Compound & Space group & System & experiment & Functional & Remark & Calculated E_gap [eV] \\
\hline
Al3PAs2 & I-4m2 & - & - & GGA-PBE & - & 1.49 \\
CdHgSeTe & No. 160 & under uniaxial strain of -1% in the [0001] direction & - & GGA-PBE & - & 0.00 \\
cubic perovskite RbMgF3 & Pm-3m & - & - & GW (G₀W₀@PBEsol) & - & 11.29 \\
Si2CGe & No. 6 & under uniaxial strain of +2.4% in the [001] direction & - & WC & - & 0.00 \\
CuS2 & Cmcm & at 20 GPa & CuS2 (Pa-3) at ambient pressure: band gap = 0 eV (a metal, no gap) & LDA & - & 0.00 \\
KMgAs & No. 129 & - & - & HSE & - & 2.05 \\
SnSb2S2Te2 & - & nanosheet, biaxially strained in plane by +4% & - & GGA-PBEsol & - & 0.24 \\
TaNbC & No. 156 & +3% equibiaxial strain in (10-10) & - & GGA-PBEsol & - & 0.00 \\
Sc2O3 & C2/m & at 4 GPa & Sc2O3 (cubic, Ia-3) at ambient pressure: band gap = 6.0 eV & LAK & - & 4.50 \\
LiBiPb2O6 & No. 146 & -1.5% equibiaxial strain in (0001) & - & HSE06@PBE & doubtful: the step to a band edge, which was taken from another method's bands, may not hold here & 1.40 \\
TiGeO4 & No. 65 & - & - & HSEsol & - & 2.84 \\
HfZrSi2O8 & No. 38 & at 6 GPa & - & HSE06@PBE & - & 4.26 \\
Hf5O4N & No. 166 & - & - & r²SCAN & - & 0.00 \\
Ge3SiO8 & No. 5 & -0.8% equibiaxial strain in (010) & - & GGA-PBE & - & 3.62 \\
TiTaO4 & Cmmm & -3% uniaxial strain along [010] & - & r²SCAN & - & 0.00 \\
hafnium germanate (HfGeO4) & No. 31 & at 20 GPa & - & r²SCAN & - & 3.55 \\